Computed values

## SrAg2SiSTe3 (space group Cm)
DFT-HSE06 results
computed energy band gap: 1.9 eV

## CaZrPbO5 (space group P-1)
DFT (LDA) results
computed energy band gap: 1.8 eV

## Ba3Ga2WO9 (space group P-3m1), using the Ba3In2WO9 cell parameters
DFT-HSE06 results
computed energy band gap: 3.6 eV

## MgHgZnCdTe4 (space group Cm)
DD-PBE0 results
computed energy band gap: 1.3 eV

## ordered Ba0.5Ca0.5HgAl (space group P-3m1)
DFT-r2SCAN results
computed energy band gap: 0.0 eV

## ordered In0.75Ga0.25P0.5Sb0.5 (space group C2), ε_biax = +2% in the (100) plane
DFT-PBEsol results
computed energy band gap: 0.0 eV

## In3AlN3As (space group Cm)
DFT-HSE06 results
computed energy band gap: 0.6 eV

## SrAgAsO4 (space group Cmcm), on the lattice of CaAgAsO4
DFT (LDA) results
computed energy band gap: 1.3 eV

## ordered Sc0.6Al0.4N (space group I4/mmm)
B3PW91 results
computed energy band gap: 1.7 eV

## ScTiB4 (space group P6/mmm)
OFR2 results
computed energy band gap: 0.0 eV

## NaNbS2 (space group P-6m2)
HSE03 results
computed energy band gap: 0.9 eV

## manganese metasilicate (MnSiO3) (space group R-3), +1.6% biaxial strain parallel to (0001), zero out-of-plane strain
r2SCAN+rVV10 results
computed energy band gap: 3.6 eV

## Sc2ZrIn (space group P4/mmm), ε_biax = -1% in the (001) plane
mBEEF results
computed energy band gap: 0.0 eV

## ordered NaGaTe0.5Se1.5 (space group C2)
mTASK results
computed energy band gap: 3.6 eV

## Sc3CuNi2 (space group P4/mmm)
vdW-DF3-opt2 results
computed energy band gap: 0.0 eV

## MnInNO (space group Pmc21), using the MgInNO cell parameters
DFT-HSE06 results
computed energy band gap: 0.0 eV

## Te2Se (space group R3m)
GW (G0W0 from HSE06) results
computed energy band gap: 0.8 eV

## ScAsSe3 (space group P21/m)
DFT-HSE06 results
computed energy band gap: 1.3 eV

## AlB3PAs3 (space group Pm)
DFT-r2SCAN results
remark: doubtful: the gap is so narrow that the bands may be crossed or inverted
computed energy band gap: 0.1 eV

## BSi2P (space group I-42d), at 8 GPa
HLE17 results
computed energy band gap: 1.1 eV

## AuPt2Zn (space group I-4m2), ε_biax = -3% in the (001) plane
DFT-HSE06 results
computed energy band gap: 0.0 eV

## tetradymite (Bi2Te2S), -1% [11-20] uniaxial strain
rVV10 results
computed energy band gap: 0.2 eV
experimental value: unstrained Bi2Te2S (R-3m): band gap = 0.22 eV (polycrystal, from the Seebeck coefficient against temperature)

## Zr2VRe (space group R-3m)
DFT-PBEsol results
computed energy band gap: 0.0 eV

## Nb2Fe (space group P-3m1), at 2.5 GPa
DFT-HSE06 results
computed energy band gap: 0.0 eV